Computed values

| compound | space group | system | method | remark | result | expt. |
|---|---|---|---|---|---|---|
| TaRh₂Al₃ | P4mm | - | WC | doubtful: the average over energy may be far from the value at the Fermi level itself, and can even change the other way | density of states within about 0.2 eV of the Fermi level 0.489 states/eV per atom | - |
| HgCu | P6̄m2 | - | GGA-PBEsol | - | elastic constant C33 175.6 GPa; elastic constant C44 52.11 GPa; Poisson's ratio (Hill average) 0.380; longitudinal speed of sound in a polycrystal 3.236 km/s; transverse speed of sound in a polycrystal 1.423 km/s; elastic Debye temperature 188.1 K | - |
| Mg₂CuAgSb₂ | P4̄m2 | - | r2SCAN+D4 | - | calculated band gap 0.00 eV | - |
| BaGeAs2O8 | C2/m | - | QSGW | - | calculated band gap 7.25 eV | - |
| anti-ReO3 cuprous nitride | - | - | HISS | - | volume 13.8 Å³/atom | volume 13.87 Å³/atom (diffraction) |
| TlAlS₂ | I4̄m2 | in the KAlS₂ lattice | HSE | - | calculated band gap 2.28 eV | - |
| Y₂CuGa | Fm3̄m | - | N12-SX | - | calculated band gap 0.00 eV | - |
| CsK4CuO2Se | P4/mmm | -0.75% uniaxial strain along [001] | r²SCAN | - | lowest optical phonon at the zone centre (negative if imaginary) 51.85 cm⁻¹; mean electronic relative permittivity 3.200; long-wavelength refractive index (mean over directions) 1.789 | - |
| CsCdCl₂Br | P4/mmm | - | r²SCAN | - | lattice constant a 5.276 Å; lattice constant c 5.518 Å; density 4.282 g/cm³; mean distance to the nearest neighbour 2.881 Å; mean distance from Cs to its 12 nearest neighbours 3.788 Å | - |
| BeCu₂GeTe₄ | I4̄2m | - | vdW-DF2 | - | volume 29.0 Å³/atom | - |
| In2Al2P3Sb | R3m | -1% biaxial strain in the (11-20) plane | PET-OMat-S (machine-learned potential) | without LO-TO splitting | highest zone-center phonon 426 cm-1 | - |
| MgLi₂SiTe₄ | I4̄2m | - | HSE | - | calculated band gap 2.29 eV | - |
| V₂B₃ | Cmcm | +2% uniaxial strain parallel to [100] | LDA | - | density of states within about 0.2 eV of the Fermi level 0.410 states/eV per atom | - |
| TlGaO2Cl2 | C2/c | - | G0W0+BSE | - | refractive index at 589 nm with excitons 2.214 | - |
| D03 Fe₃Ga | Fm3̄m | - | GGA-PBEsol | - | volume 11.4 Å³/atom | Fe3Ga (Pm-3m): volume 12.45 Å³/atom (diffraction) |
| In₄Al₂AsSb₅ | P3m1 | +2% (0001) biaxial strain | LDA | - | volume 31.7 Å³/atom | - |